{"formula": "Te", "sg": "Pm-3m", "case": "-1.5% (110) biaxial strain", "xc": "DFT (PBE)", "calculated band gap [eV]": 0.00, "experiment": "unstrained Te (P3121): band gap 0.33 eV (0 K)"}
{"formula": "Ta3Mg", "sg": "Pm-3n", "xc": "vdW-DF-C09", "calculated band gap [eV]": 0.00}
{"formula": "NbMo3N4", "sg": "P2/m", "case": "uniaxially strained by -1.5% along [001], zero transverse strain", "xc": "r2SCAN meta-GGA", "calculated band gap [eV]": 0.00}
{"formula": "ReW3Se6Te2", "case": "2D form", "xc": "DFT-LDA", "calculated band gap [eV]": 0.00}
{"formula": "In2NI", "sg": "P-6m2", "xc": "vdW-DF", "calculated band gap [eV]": 0.00}
{"formula": "wurtzite GaP", "sg": "P63mc", "case": "-1.5% (0001) biaxial strain", "xc": "GW (G0W0 from PBE)", "calculated band gap [eV]": 2.00, "experiment": "GaP (wurtzite, P63mc): band gap 2.13 eV (nanostructure, 4 K)"}
{"formula": "GaAlBN3", "sg": "P3m1", "xc": "GW (G0W0 from PBEsol)", "calculated band gap [eV]": 4.18}
{"formula": "ZnF2", "sg": "Fm-3m", "xc": "LDA+U", "calculated band gap [eV]": 3.62, "experiment": "ZnF2 (P42/mnm): band gap 7.0 eV"}
{"formula": "CdZn3S3Se", "sg": "Pm", "case": "+1% (001) biaxial strain", "xc": "HSE06@PBE", "calculated band gap [eV]": 2.67}
{"formula": "W2Mo2S7Se", "sg": "Pm", "xc": "HSEsol", "calculated band gap [eV]": 1.26}
{"formula": "LaSO", "sg": "Cmce", "case": "-1.5% axial strain in the [100] direction", "xc": "DFT (PBEsol)", "calculated band gap [eV]": 1.40, "experiment": "unstrained LaSO (Cmce): band gap 2.56 eV (powder, diffuse reflectance)"}
{"formula": "ScInSi2O7", "sg": "C2", "case": "+2% (001) biaxial strain", "xc": "LAK", "calculated band gap [eV]": 4.24}
{"formula": "LaNbS4", "sg": "Cm", "xc": "DFT-LDA", "calculated band gap [eV]": 0.00}
{"formula": "Hf2ZrCN2", "sg": "C2/m", "case": "C2/m configuration", "xc": "PW91", "calculated band gap [eV]": 0.00}
{"formula": "SrGa2", "sg": "P6/mmm", "xc": "SCAN", "calculated band gap [eV]": 0.00}
{"formula": "CdMnCl4", "case": "2D form, uniaxial strain of +2% in the sheet plane, transverse to the shortest primitive vector", "xc": "HSE06 hybrid DFT", "calculated band gap [eV]": 4.58}
{"formula": "Li2HgBi", "sg": "F-43m", "xc": "r2SCAN meta-GGA", "calculated band gap [eV]": 0.00}
{"formula": "SiC", "sg": "P3m1", "case": "+1% axial strain in the [0001] direction", "xc": "HSE06@PBE", "calculated band gap [eV]": 2.66, "experiment": "unstrained SiC (6H, P63mc): band gap 2.9 eV"}
{"formula": "ZrWO5", "sg": "Pm", "case": "-4.5% biaxial strain in the (100) plane", "xc": "HSE06@PBE", "calculated band gap [eV]": 3.92}
{"formula": "Ga3AlPAs3", "sg": "Amm2", "case": "-1.6% axial strain in the [010] direction", "xc": "GLLB-SC", "calculated band gap [eV]": 1.30}
{"formula": "TiO2", "sg": "P42/nmc", "case": "in the unit cell of HfO2", "xc": "MS2", "calculated band gap [eV]": 2.20, "experiment": "unstrained TiO2 (phase not stated): band gap 3.0 eV (bulk)"}
{"formula": "SbB7P8", "sg": "Pmm2", "xc": "HSE06+D3(BJ)", "calculated band gap [eV]": 0.00}
{"formula": "GeS", "sg": "R3m", "case": "-0.75% (0001) biaxial strain", "xc": "DFT (PBE)", "calculated band gap [eV]": 0.52, "experiment": "unstrained GeS (orthorhombic, Pnma): band gap 1.65 eV (direct)"}
{"formula": "Sn2ScTaO6", "sg": "Fm-3m", "case": "P = 20 GPa", "xc": "HSE06 hybrid DFT", "calculated band gap [eV]": 2.65}
{"formula": "HfZr4N5", "sg": "R-3m", "case": "-2% biaxial strain in the (0001) plane", "xc": "DFT (PBE)", "calculated band gap [eV]": 0.00}
{"formula": "ScTaO4", "sg": "P-4m2", "xc": "HSE03", "calculated band gap [eV]": 3.80}
{"formula": "Pd5TlAs", "sg": "P4/mmm", "case": "-1% axial strain in the [100] direction", "xc": "r2SCAN meta-GGA", "calculated band gap [eV]": 0.00}
{"formula": "beta-Ge3N4", "sg": "P63/m", "xc": "HSE06@PBE", "calculated band gap [eV]": 3.60}
{"formula": "PbAs2S4", "sg": "Pnma", "xc": "HSE06@PBE", "calculated band gap [eV]": 1.40}
{"formula": "NaInTe2", "sg": "I4/mcm", "case": "P = 1 GPa", "xc": "PBE0", "calculated band gap [eV]": 1.93}
{"formula": "GeBi2S2Te2", "case": "sheet", "xc": "HSE06@PBE", "remark": "doubtful: the step to a band edge, which was taken from another method's bands, may not hold here", "calculated band gap [eV]": 0.33}
{"formula": "SiSn", "sg": "Fm-3m", "xc": "MS2", "calculated band gap [eV]": 0.00}